DFT results

## Ga2AlInS6 in Cm, under uniaxial strain of -0.75% in the [010] direction
PET-OMat-S (machine-learned potential) results
atomic volume: 20.8 Å3/atom

## ReWSe4 in P-6m2, under 1 GPa pressure
LDA results
atomic volume: 18.9 Å3/atom

## MnFe2CoNi8 in Pmm2, -1.2% uniaxial strain along [010]
PBE results
atomic volume: 11.2 Å3/atom

## MoWZr2S8 in P3m1, under uniaxial strain of -0.75% in the [1-100] direction
GFN1-xTB (tight binding) results
remark: doubtful: it relaxed to a cell whose proportions differ from the given one's by over 8%
atomic volume: 19.2 Å3/atom

## Ta (elemental tantalum) in Im-3m, under 3 GPa pressure
SCAN results
atomic volume: 17.4 Å3/atom
experiment: Ta (Im-3m) at ambient pressure: volume = 18.06 Å³/atom (diffraction)

## Zn2Al3InSe8 in C2
PBEsol results
atomic volume: 24.3 Å3/atom

## HfPtS2Se2 in P2/m
MACE-MPA-0+D3(BJ) (machine-learned potential) results
atomic volume: 20.9 Å3/atom

## cubic stannous telluride
PBEsol results
atomic volume: 31.1 Å3/atom
experiment: volume = 31.11 Å³/atom (diffraction)

## W2Ta2CN in P2/m, under uniaxial strain of -0.75% in the [100] direction
r2SCAN results
atomic volume: 13.0 Å3/atom

## B2 AuMn in Pm-3m
MS2 results
remark: not the ground state
atomic volume: 16.2 Å3/atom

## Hf4N3 in I4/mmm, biaxially strained by +0.5% in the (001) plane
r2SCAN results
atomic volume: 13.3 Å3/atom

## C15 V2Ta, biaxially strained by -4.5% in the (001) plane
PBEsol results
atomic volume: 14.0 Å3/atom
experiment: unstrained V2Ta (Fd-3m): volume = 15.29 Å³/atom (diffraction)

## Cs2S3 in Cmc21
MACE-MPA-0+D3(BJ) (machine-learned potential) results
atomic volume: 34.3 Å3/atom
experiment: volume = 34.21 Å³/atom (diffraction)

## TaNbAs2 in Imm2, +1.6% biaxial strain in the (100) plane
MACE-MPA-0+D3(BJ) (machine-learned potential) results
atomic volume: 17.3 Å3/atom

## FeCo in P-6m2, biaxially strained by -1.5% in the (0001) plane
SevenNet-l3i5 (machine-learned potential) results
atomic volume: 10.8 Å3/atom
experiment: unstrained FeCo (Pm-3m): volume = 11.66 Å³/atom (diffraction)

## GeBiSb3S7 in P3m1, under 2 GPa pressure
rVV10 results
atomic volume: 23.8 Å3/atom

## AlB3N4 in P-6m2
PBE+D3(BJ) results
atomic volume: 10.7 Å3/atom

## KYGa2Sb2 in Pmm2, at 3 GPa
PET-MAD-S 1.6 (machine-learned potential) results
atomic volume: 26.8 Å3/atom

## CuInO2 in R3m, +1.5% uniaxial strain along [11-20]
PBE results
atomic volume: 14.2 Å3/atom
experiment: unstrained CuInO2 (R-3m): volume = 13.60 Å³/atom (diffraction)

## AlAuCu2 in Fm-3m
PBE results
atomic volume: 14.1 Å3/atom

## cubic rubidium cadmium trichloride in Pm-3m
PBE results
atomic volume: 29.3 Å3/atom
experiment: RbCdCl3 (Pnma): volume = 26.90 Å³/atom (diffraction)

## TaSi2C3 in P3m1, under uniaxial strain of +1.5% in the [0001] direction
PBEsol results
atomic volume: 11.7 Å3/atom

## ZnHgCd2S4 in P3m1
PET-OMAD-S (machine-learned potential) results
atomic volume: 23.5 Å3/atom

## Ti2CN in P4/mmm
PET-OMat-S (machine-learned potential) results
atomic volume: 9.9 Å3/atom

## zinc-blende aluminum monophosphide
PET-OMat-S+D3(BJ) (machine-learned potential) results
atomic volume: 20.3 Å3/atom

## GaInSb2 in P3m1
vdW-DF results
atomic volume: 35.7 Å3/atom

## InNa3O2 in Pmmm
SevenNet-l3i5 (machine-learned potential) results
atomic volume: 17.6 Å3/atom

## L12 Ir3Ta in Pm-3m
SCAN results
atomic volume: 14.3 Å3/atom
experiment: volume = 14.67 Å³/atom (diffraction)

## LiCaAlP2 in Pmmm
PBE results
atomic volume: 23.7 Å3/atom

## ZrSiC2 in P3m1, -0.8% biaxial strain in the (0001) plane
r2SCAN results
atomic volume: 13.2 Å3/atom

## Ga2InAlP3As in Imm2
GFN1-xTB (tight binding) results
atomic volume: 23.0 Å3/atom

## SnO2 (tin(IV) oxide) in P3_121, under 5 GPa pressure
rigid-ion Morse (force field) results
atomic volume: 13.4 Å3/atom
experiment: SnO2 (P42/mnm) at ambient pressure: volume = 11.97 Å³/atom (diffraction)